CrPAs (No. 12), +4.5% [010]/[001] shear strain
functional: PBEsol
theoretical band gap: 0.00 eV

WMoTe4, sheet
functional: PBEsol
theoretical band gap: 1.17 eV

Hg2AsBr (R-3m)
functional: PBE
remark: without LO-TO splitting
top optical phonon: 113 cm⁻¹

ordered GeSe₀.₂₅S₁.₇₅, ultrathin sheet
functional: PBEsol
hole mass (harmonic mean over directions): 0.346 m_e

TaWO5 (Amm2)
functional: PBEsol
density: 7.808 g/cm³
mean distance to the nearest neighbour: 1.919 Å
lattice constant a: 3.831 Å
lattice constant b: 3.819 Å
lattice constant c: 12.93 Å
mean distance from the Ta site to its 6 nearest neighbours: 1.995 Å

SrCaAsBr (No. 123)
functional: PBE
remark: doubtful
shear modulus (Hill average): 22.81 GPa
Young's modulus (Hill average): 56.46 GPa
Poisson's ratio (Hill average): 0.237
longitudinal speed of sound in a polycrystal: 4.121 km/s
transverse speed of sound in a polycrystal: 2.418 km/s
elastic Debye temperature: 256.7 K

Cu₂MgSnS₄ (No. 164), at 6 GPa
functional: PBE
density of states within about 0.2 eV of the Fermi level: 0.468 states/eV per atom

WVO₄ (No. 65), uniaxially strained by +1% along [010]
functional: PBE
lattice constant a: 6.646 Å
lattice constant b: 6.921 Å
lattice constant c: 2.852 Å
density: 7.564 g/cm³
mean distance to the nearest neighbour: 1.974 Å
shortest distance from O to its first shell of neighbours: 1.942 Å

Y₂CdZrO₆ (No. 14), uniaxially strained by +3% along [100]
functional: PBE
energy relative to the unstrained cell: 1.175 meV/atom
uniaxial stress, positive in tension: 1.068 GPa

ordered GeS₀.₇₅Se₀.₂₅ (No. 12)
functional: PBE
energy of formation: -0.20 eV per atom

Cu5Ge2 (R-3m)
functional: PBE
theoretical band gap: 0.00 eV

VSeO₄ (No. 14)
functional: PBE+U
largest spin moment on one atom: 1.070 μB

GaAl₂P₃ (No. 36), Cmc21 configuration, 56% heteroatomic pairs
functional: MACE-MPA-0 (machine-learned potential)
volume: 20.9 Å³ per atom

WP (No. 187)
functional: PET-OMat-S (machine-learned potential)
elastic constant C44: 171.3 GPa
Poisson's ratio (Hill average): 0.241
longitudinal speed of sound in a polycrystal: 5.896 km/s
transverse speed of sound in a polycrystal: 3.444 km/s
elastic Debye temperature: 465.2 K
measured: WP (Pnma): Debye temperature = 472 K (single crystal, calorimetric, low-temperature specific heat)

GeSi₂ (No. 156)
functional: GFN1-xTB (tight binding)
volume: 22.7 Å³ per atom

MoSSe (No. 187)
functional: PBE
remark: doubtful: the gap is so narrow that the bands may be crossed or inverted
theoretical band gap: 0.13 eV
measured: MoSSe (Janus 1H monolayer, P3m1): optical gap = 1.75 eV (monolayer, 77 K, photoluminescence)

LiAlTe₂ (No. 38)
functional: PBE+D3
remark: doubtful
density of states within about 0.2 eV of the Fermi level: 0.334 states/eV per atom

cubic CaTiO3 (Pm-3m)
functional: PBE
shear modulus (Hill average): 103.9 GPa
Young's modulus (Hill average): 260.6 GPa
elastic constant C11: 333.2 GPa
elastic constant C12: 98.27 GPa
elastic constant C44: 95.71 GPa
measured: CaTiO3 (perovskite, Pnma): shear modulus = 104 GPa (isotropic aggregate value)

HgTe (P63/mmc)
functional: PBE
density of states within about 0.2 eV of the Fermi level: 0.443 states/eV per atom
mean Fermi velocity: 7.063 10⁵ m/s

In3GaTe2Se2 (P3m1), +2% uniaxial strain along [1-100], other dimensions held
functional: r²SCAN+D3(BJ)
mean distance to the nearest neighbour: 2.684 Å
shortest distance from In to its first shell of neighbours: 2.607 Å
longest distance from In to its first shell of neighbours: 2.814 Å

Mg₁₀AlAs (No. 38)
functional: PBE+D3(BJ)
density of states within about 0.4 eV of the Fermi level: 0.389 states/eV per atom

Nb₂WVO₈ (No. 35)
functional: LDA
net moment: 0.18 μB per atom

Ti₂NF₂Cl (No. 47)
functional: SevenNet-0 (machine-learned potential)
shear modulus (Hill average): 53.87 GPa
Young's modulus (Hill average): 141.2 GPa
Poisson's ratio (Hill average): 0.311
longitudinal speed of sound in a polycrystal: 7.268 km/s
transverse speed of sound in a polycrystal: 3.810 km/s
elastic Debye temperature: 530.7 K

B2 CoGa (No. 221)
functional: r²SCAN
remark: doubtful: the average over energy may be far from the value at the Fermi level itself, and can even change the other way
density of states within about 0.2 eV of the Fermi level: 0.624 states/eV per atom

AlN, (101̄0) biaxial strain, ε = -0.8%
functional: HSE06
theoretical band gap: 5.62 eV
measured: unstrained AlN (2H, P63mc): band gap = 6.2 eV (300 K)

Nb₄CN₃ (No. 156)
functional: WC
density of states within about 0.2 eV of the Fermi level: 0.401 states/eV per atom

CsAgF₃ perovskite (No. 140), uniaxially strained by +2.25% along [110]
functional: PBEsol
density of states within about 0.2 eV of the Fermi level: 0.204 states/eV per atom

LiPtGa2 (Fm-3m)
functional: r²SCAN
volume: 14.2 Å³ per atom
measured: volume = 13.87 Å³/atom (diffraction)

ordered Sn₁.₅Ge₁.₅N₄ (No. 174)
functional: PET-OMAD-S+D3(BJ) (machine-learned potential)
lowest optical phonon at the zone centre (negative if imaginary): -133.4 cm⁻¹

rhombohedral BaTiO₃, (101̄0) biaxial strain, ε = -1.6%
functional: WC
theoretical smallest direct gap: 2.231 eV
measured: unstrained BaTiO3 (tetragonal, P4mm): smallest direct gap = 3.13 eV (single crystal, 298 K, from k^2 extrapolation, optical absorption edge)

IrCo (No. 166), (0001) biaxial strain, ε = -2.4%
functional: SCAN
density of states within about 0.4 eV of the Fermi level: 1.019 states/eV per atom
largest spin moment on one atom: 1.802 μB

Hf₂ZrSiO₈ (No. 119)
functional: RPBE
hole mass (harmonic mean over directions): 2.829 m_e